Simulation summary

crystal, space group, system, method, result, experiment
PtNi₃Si₄, R3, -, DFT (PBEsol), lattice constant a 6.494 Å; lattice constant c 7.902 Å; density 8.346 g/cm³; mean distance to the nearest neighbour 2.362 Å, -
TaW₂Mo₃C₆, P3m1, -0.75% biaxial strain in the (0001) plane, DFT (r2SCAN), lattice constant a 2.912 Å; lattice constant c 17.09 Å; density 12.02 g/cm³; mean distance to the nearest neighbour 2.188 Å; shortest distance from Ta to its first shell of neighbours 2.259 Å; longest distance from Ta to its first shell of neighbours 2.260 Å, -
KTiOSe, Pmm2, -, DFT (PBE), lattice constant a 3.564 Å; lattice constant b 4.300 Å; lattice constant c 6.331 Å; density 3.114 g/cm³; mean distance to the nearest neighbour 2.273 Å, -
SnSiO₄, P2₁/c, -, DFT (r2SCAN), lattice constant a 4.780 Å; lattice constant b 4.736 Å; lattice constant c 4.831 Å; density 6.436 g/cm³; mean distance to the nearest neighbour 1.812 Å; β of the conventional cell 96.00 °, -
Zr₂Si₃C₃Sn₂, P3m1, at 2 GPa, DFT (r2SCAN), lattice constant a 3.183 Å; lattice constant c 18.55 Å; density 5.513 g/cm³; mean distance to the nearest neighbour 2.130 Å; shortest distance from Si to its first shell of neighbours 1.810 Å; longest distance from Si to its first shell of neighbours 1.946 Å, -
Mn₂Fe₂CoNi₃, P4mm, -, DFT (PBEsol), lattice constant a 2.433 Å; lattice constant c 14.14 Å; density 9.062 g/cm³; mean distance to the nearest neighbour 2.419 Å; shortest distance from Ni to its first shell of neighbours 2.433 Å; longest distance from Ni to its first shell of neighbours 2.497 Å, -
Hf2Zr6Co3Ni, C222, -, DFT (PBE), lattice constant a 5.428 Å; lattice constant b 8.968 Å; lattice constant c 8.996 Å, -
Ni₂Cu₃Al₃, P6̄m2, -, DFT (PBE), lattice constant a 4.050 Å; lattice constant c 7.501 Å; density 6.063 g/cm³; mean distance to the nearest neighbour 2.397 Å, -
LaRh₃Ga₂, P6/mmm, -1% biaxial strain in the (0001) plane, DFT (PBEsol), lattice constant a 5.517 Å; lattice constant c 3.854 Å; density 9.596 g/cm³; mean distance to the nearest neighbour 2.614 Å; shortest distance from Ga to its first shell of neighbours 2.500 Å; longest distance from Ga to its first shell of neighbours 2.500 Å, -
Hg₂Mn₃VO₈, P1̄, -, PBE+U, lattice constant a 6.280 Å; lattice constant b 6.290 Å; lattice constant c 6.294 Å, -
rhombohedral lanthanum iron oxide, -, no spin, DFT (PBE), lattice constant a 5.491 Å; lattice constant c 13.07 Å; density 7.087 g/cm³; mean distance to the nearest neighbour 2.043 Å, "LaFeO3 (perovskite, Pnma): density 6.631 g/cm³ (from unit-cell volume)"
PbSi2CGe2, P3m1, +0.8% biaxial strain in the (0001) plane, rVV10, lattice constant a 3.303 Å; lattice constant c 12.66 Å; density 5.842 g/cm³; mean distance to the nearest neighbour 2.294 Å; shortest distance from Ge to its first shell of neighbours 2.406 Å; longest distance from Ge to its first shell of neighbours 2.523 Å, -
Co₃As₄O₁₄, P1̄, -, PBE+U, lattice constant a 5.024 Å; lattice constant b 7.558 Å; lattice constant c 8.256 Å, -
WMoGe2Si2, C2/m, -1.5% biaxial strain in the (010) plane, DFT (PBEsol), lattice constant a 8.493 Å; lattice constant b 3.283 Å; lattice constant c 6.412 Å; density 9.642 g/cm³; mean distance to the nearest neighbour 2.603 Å; shortest distance from Mo to its first shell of neighbours 2.637 Å, -
Mg₂PBr, P6̄m2, -, DFT (PBEsol), lattice constant a 4.584 Å; lattice constant c 5.329 Å; density 2.731 g/cm³; mean distance to the nearest neighbour 2.647 Å; shortest distance from Mg to its first shell of neighbours 2.647 Å; longest distance from Mg to its first shell of neighbours 2.665 Å, -
GeSi₂C₂Sn, Imm2, at 9 GPa, DFT (r2SCAN), lattice constant a 3.143 Å; lattice constant b 3.491 Å; lattice constant c 15.49 Å; density 5.304 g/cm³; mean distance to the nearest neighbour 1.985 Å; shortest distance from C to its first shell of neighbours 1.871 Å, -
EuCo₂Si₂, I4/mmm, -1% biaxial strain in the (001) plane, DFT (PBE), lattice constant a 3.875 Å; lattice constant c 10.13 Å; density 7.114 g/cm³; mean distance to the nearest neighbour 2.427 Å; shortest distance from Si to its first shell of neighbours 2.270 Å; longest distance from Si to its first shell of neighbours 2.270 Å, "unstrained EuCo2Si2 (I4/mmm): a = 3.913, c = 9.825 Å (30 K, synchrotron powder diffraction)"
LiBSe₂, Cm, at 10 GPa, DFT (PBEsol), lattice constant a 6.859 Å; lattice constant b 3.193 Å; lattice constant c 5.917 Å; density 4.756 g/cm³; mean distance to the nearest neighbour 2.029 Å; shortest distance from Li to its first shell of neighbours 2.415 Å, -
SnZrS2, R-3m, -, DFT (PBEsol), lattice constant a 3.464 Å; lattice constant c 24.82 Å; density 5.292 g/cm³; mean distance to the nearest neighbour 2.726 Å; shortest distance from S to its first shell of neighbours 2.556 Å; longest distance from S to its first shell of neighbours 2.556 Å, -
Cs₃MnFe₂F₉, P6₃/mmc, -, PBE+U, lattice constant a 6.310 Å; lattice constant c 15.01 Å, -
W₂MoCrN₄, P3m1, -, DFT (r2SCAN), lattice constant a 2.818 Å; lattice constant c 22.34 Å; density 12.35 g/cm³; mean distance to the nearest neighbour 2.118 Å, -
bismuth oxyselenide (Bi₂O₂Se), I4/mmm, -0.8% biaxial strain in the (001) plane, DFT (PBEsol), lattice constant a 3.843 Å; lattice constant c 12.22 Å; density 9.729 g/cm³; mean distance to the nearest neighbour 2.496 Å; shortest distance from Bi to its first shell of neighbours 2.309 Å; longest distance from Bi to its first shell of neighbours 2.309 Å, "unstrained Bi2O2Se (tetragonal layered, I4/mmm): a = 3.88, c = 12.16 Å"
Hf₂TaC₃, I4/mmm, -, DFT (PBE), lattice constant a 3.244 Å; lattice constant c 13.73 Å; density 13.19 g/cm³; mean distance to the nearest neighbour 2.263 Å, -
CaF2-type nickel disilicide, -, -, DFT (PBE), lattice constant a 5.443 Å; density 4.730 g/cm³; mean distance to the nearest neighbour 2.357 Å; shortest distance from Ni to its first shell of neighbours 2.357 Å; longest distance from Ni to its first shell of neighbours 2.357 Å, "a = 5.395 Å (fluorite), density 4.89 g/cm³ (cubic)"
LiZn₂O₃, C2/c, -2.4% uniaxial strain along [010], DFT (r2SCAN), lattice constant a 5.260 Å; lattice constant b 8.627 Å; lattice constant c 9.734 Å; density 5.629 g/cm³; mean distance to the nearest neighbour 2.016 Å; shortest distance from Li to its first shell of neighbours 2.083 Å, -
Hf₃Zr₂Se₁₀, P3̄m1, +0.5% biaxial strain in the (0001) plane, PBE+D3(BJ), lattice constant a 3.747 Å; lattice constant c 30.26 Å; density 6.805 g/cm³; mean distance to the nearest neighbour 2.680 Å; shortest distance from Se to its first shell of neighbours 2.675 Å; longest distance from Se to its first shell of neighbours 2.686 Å, -
AlNbAs₂Br₂, P2/m, -, r2SCAN+D3(BJ), lattice constant a 6.438 Å; lattice constant b 3.170 Å; lattice constant c 6.792 Å; density 5.156 g/cm³; mean distance to the nearest neighbour 2.593 Å; β of the conventional cell 93.71 °, -
NbNiSi, F4̄3m, -1.5% biaxial strain in the (111) plane, DFT-LDA, lattice constant a 5.540 Å; density 7.022 g/cm³; mean distance to the nearest neighbour 2.385 Å; shortest distance from Si to its first shell of neighbours 2.381 Å; longest distance from Si to its first shell of neighbours 2.453 Å; strain normal to the (111) plane 1.496 %, -
GeSi₇, R3, -, DFT (PBEsol), lattice constant a 9.410 Å; lattice constant c 5.751 Å; density 3.041 g/cm³; mean distance to the nearest neighbour 2.352 Å; shortest distance from Ge to its first shell of neighbours 2.405 Å; longest distance from Ge to its first shell of neighbours 2.427 Å, -
CdZnTi2O6, R3, -1% biaxial strain in the (0001) plane, DFT (PBEsol), lattice constant a 5.109 Å; lattice constant c 14.36 Å; density 5.669 g/cm³; mean distance to the nearest neighbour 1.919 Å; shortest distance from Zn to its first shell of neighbours 2.026 Å; longest distance from Zn to its first shell of neighbours 2.230 Å, -
V₂TaNbO₈, Immm, -, DFT (PBE), lattice constant a 6.042 Å; lattice constant b 6.619 Å; lattice constant c 6.733 Å; density 6.214 g/cm³; mean distance to the nearest neighbour 2.000 Å; shortest distance from V to its first shell of neighbours 1.990 Å, -
YSc₆AlN₈, C2/m, -, DFT (PBE), lattice constant a 10.12 Å; lattice constant b 4.566 Å; lattice constant c 8.979 Å; density 4.443 g/cm³; mean distance to the nearest neighbour 2.187 Å; β of the conventional cell 116.3 °, -